DFT results

rock-salt TiN in Fm-3m, O substituting for N, 25% O by r2SCAN meta-GGA => density of states within about 0.4 eV of the Fermi level 0.477 states/eV per atom
BaCa2F6 in No. 71 by DFT (PBE) => formation energy -3.86 eV per atom
2H-copper indium oxide in No. 194, (11-20) face, 5.0 Å thick film by PBE+D4 (remark: doubtful: it includes the strain energy of another functional's geometry) => surface energy 1.15 J/m²
β-silicon nitride in No. 176 by PBE+D3(BJ) => theoretical smallest direct gap 4.518 eV [measured: Si3N4 (cubic spinel, Fd-3m): band gap 4.8 eV (powder, soft X-ray absorption and emission spectroscopy)]
lead difluoride in No. 225, (1 1 1) face, 10.2 Å thick film by DFT (PBE) => theoretical band gap 4.24 eV [measured: bulk PbF2 (Fm-3m): band gap 5.84 eV (298 K, reflectance)]
ordered Si0.5Ge0.5O2 in No. 20 by DFT-LDA => theoretical band gap 4.25 eV
PtNiSi in No. 119, (1 0 0) face, 9.7 Å thick film by DFT (PBEsol) => work function 5.13 eV
ordered Sr0.5Ca0.5Cd in No. 225 by revPBE => formation energy -0.32 eV per atom
Co2PdPt3Ni2 in No. 38 by PET-OMat-S (machine-learned potential) => bulk modulus 177 GPa
Cu2MnGeS4 in Pmn21 by rSCAN (remark: doubtful: it includes the strain energy of another functional's geometry) => formation energy -0.61 eV per atom
LaSc2RuO6 in R3, Al substituting for Ru, 1 in 4 by r2SCAN meta-GGA (remark: doubtful: it includes the strain energy of another functional's geometry) => substitution energy -6.50 eV
Td-tungsten telluride by PBE+D3(BJ) => lattice constant a 3.488 Å, lattice constant b 6.264 Å, lattice constant c 13.60 Å, density 9.813 g/cm³, mean distance to the nearest neighbour 2.746 Å, mean spacing of the layers 6.801 Å [measured: a = 6.282, b = 3.496 Å (orthorhombic Td, (literature setting, quoted experimental lattice constant, on the paper's own axes), density 9.43 g/cm³ (orthorhombic, 298 K)]
TiPtSi in No. 62, (0 1 0) face, 9.4 Å thick film by PET-OMat-S (machine-learned potential) => surface energy 2.12 J/m²
NiCuAl, (110) film, about 12 Å thick, with In for the outermost Al by DFT (PBEsol) => mean distance to the nearest neighbour 2.430 Å, height between the outermost atoms 11.31 Å, distance from a replaced site to the nearest atom of the rest of the film 2.543 Å
HfSnPtSe6 in No. 156 by r2SCAN meta-GGA => theoretical widest gap near the Fermi level 0.345 eV, theoretical gap between filled and empty levels 0.345 eV
rutile iridium dioxide, (0 0 1) face, 7.9 Å thick film by DFT (PBEsol) => work function 5.06 eV
Mg8ZnCdO10 in C2/m by revPBE => theoretical band gap 2.94 eV
C54 TiSi2 in Fddd by AM05 (remark: doubtful: it includes the strain energy of another functional's geometry) => formation energy -0.72 eV per atom [measured: formation enthalpy -42.9 kcal/mol (orthorhombic)]
Ti2Ag in I4/mmm, neutral Ti vacancy, 27-atom cell by DFT (PBE) => density of states within about 0.4 eV of the Fermi level 0.860 states/eV per atom
TiMo2Si6 in No. 21, (0 0 1) face, 19.4 Å thick film by DFT (PBE) => density of states within about 0.2 eV of the Fermi level 0.438 states/eV per atom
ordered In0.8Ga0.2Sb in No. 82, neutral missing In atom, 30-atom supercell by DFT (PBE) => mean outward shift of the defect site's first shell of neighbours -0.368 Å, largest shift of a host atom 0.471 Å
hafnium germanate in No. 65, (1 0 0) face, 6.6 Å thick film by DFT (PBE) => electron affinity 6.50 eV
Zn5Se2Te3 in R3m by Stillinger-Weber (force field) => elastic constant C44 22.99 GPa, Poisson's ratio (Hill average) 0.323, longitudinal speed of sound in a polycrystal 4.406 km/s, transverse speed of sound in a polycrystal 2.255 km/s, elastic Debye temperature 253.6 K
gallium(III) arsenide in No. 164, Si substitutional on Ga, 1 out of 18 by r2SCAN meta-GGA (remark: doubtful: it includes the strain energy of another functional's geometry) => substitution energy 0.39 eV